vdW-DF-cx gives trigonal copper zinc oxide CuZnO$_2$ (P3m1) a V/N of 12 Å3/atom.
DFT-HSE06 predicts that tetragonal lanthanum aluminum oxide LaAlO (P4/nmm) has a V/N of 22 Å3/atom.
MACE-MPA-0 (machine-learned potential) predicts that tetragonal V-Ta compound V$_8$Ta (I4/mmm) (under biaxial strain of +0.75% in the (001) plane) has a V/N of 14 Å3/atom.
SCAN+rVV10 gives trigonal SSnTe (P3m1) a V/N of 28 Å3/atom.
DFT (LDA) predicts that tetragonal Ge$_7$Si (P-4m2) (uniaxially strained by +2% along [100]) has a V/N of 22 Å3/atom.
DFT-HSE06 predicts that orthorhombic Mn-Zn-Ga compound Mn$_2$Zn$_5$Ga (Pbam) has a V/N of 15 Å3/atom.
r²SCAN+D3(BJ) gives triclinic CH$_7$F$_5$N$_6$O$_2$S (P-1) (external pressure of 2 GPa) a V/N of 9 Å3/atom. As measured, CH7F5N6O2S (P-1) at ambient pressure has a volume of 10.11 Å³/atom (293 K, diffraction).
EAM (force field) gives tetragonal Fe-Co-Pd-Ni compound Fe$_4$CoPd$_2$Ni (P4/mmm) a V/N of 12 Å3/atom.
PET-MAD-S 1.6 (machine-learned potential) gives SrMoPO2 (P4/mmm) (at 16 GPa) a V/N of 14 Å3/atom.
MACE-MPA-0 (machine-learned potential) gives rhombohedral Fe-Co-Pd compound Fe$_2$Co$_2$Pd$_3$ (R3m) (under biaxial strain of +1.6% in the (0001) plane) a V/N of 14 Å3/atom.
DFT-PBEsol predicts that La4As2SbBi (P2/m) (+2.4% uniaxial strain along [100]) has a V/N of 32 Å3/atom.
MS0 predicts that orthorhombic Mo-Pt compound MoPt (Pmma) (uniaxially strained by -0.5% along [100]) has a V/N of 15 Å3/atom.
PET-MAD-S 1.6+D3(BJ) (machine-learned potential) gives In2Ga4Te5Se (Cm) (-1.5% biaxial strain in the (010) plane) a V/N of 30 Å3/atom.
DFT-PBEsol gives cubic GeSc$_2$Se$_4$ (Fd-3m) a V/N of 25 Å3/atom.
HSE06+D3 predicts that N (Cmcm) (at 4.5 GPa) has a V/N of 15 Å3/atom.
r²SCAN+D3(BJ)-ATM gives TiNb15 (Pm-3m) (+1.6% biaxial strain in the (110) plane) a V/N of 18 Å3/atom.
MACE-MPA-0 (machine-learned potential) gives orthorhombic SbSc$_4$Te$_3$ (Fmmm) a V/N of 26 Å3/atom.
DFT-r2SCAN gives orthorhombic Ta-Al compound Ta$_2$Al$_3$ (Cmcm) a V/N of 16 Å3/atom.
PET-OMat-S (machine-learned potential) gives tetragonal Fe-Rh-Cu compound Fe$_2$Rh$_5$Cu (I4/mmm) a V/N of 13 Å3/atom.
TM gives trigonal CaO$_6$PPd (P312) (under biaxial strain of -1.2% in the (0001) plane) a V/N of 11 Å3/atom.
DFT-r2SCAN gives LuCoGaO4 (Cm) (at 6 GPa) a V/N of 12 Å3/atom.
rev-vdW-DF2 predicts that triclinic CrF$_6$Ge$_2$ (P-1) has a V/N of 16 Å3/atom.
HSEsol gives KCo2S2 (I4/mmm) a V/N of 19 Å3/atom.
DFT-PBEsol gives orthorhombic Pt-Au-Ni compound PtAu$_2$Ni$_4$ (Cmmm) a V/N of 13 Å3/atom.
PBE+U gives Sr5Co2TaO10 (P1) a V/N of 15 Å3/atom.
r²SCAN+D3(BJ) gives monoclinic BrClGa$_2$Te$_2$ (Cm) a V/N of 32 Å3/atom.
DFT-PBEsol gives monoclinic C$_7$Si$_5$ (Pm) a V/N of 9 Å3/atom.
DFT-PBEsol predicts that orthorhombic cesium gold mercury sulfide CsAuHgS$_2$ (Cmme) has a V/N of 28 Å3/atom.
DFT-PBEsol predicts that orthorhombic Nb-Mn-Fe compound Nb$_4$Mn$_3$Fe (Pmmm) (under biaxial strain of +1.6% in the (010) plane) has a V/N of 14 Å3/atom.
vdW-DF3-opt1 predicts that orthorhombic W-Ni compound WNi (Pmma) has a V/N of 13 Å3/atom.
DFT-PBEsol predicts that orthorhombic Th-Bi compound ThBi (Imma) has a V/N of 29 Å3/atom.
DFT-PBEsol predicts that tetragonal barium scandium oxide Ba$_2$Sc$_2$O$_5$ (P4/mmm) (external pressure of 3 GPa) has a V/N of 15 Å3/atom.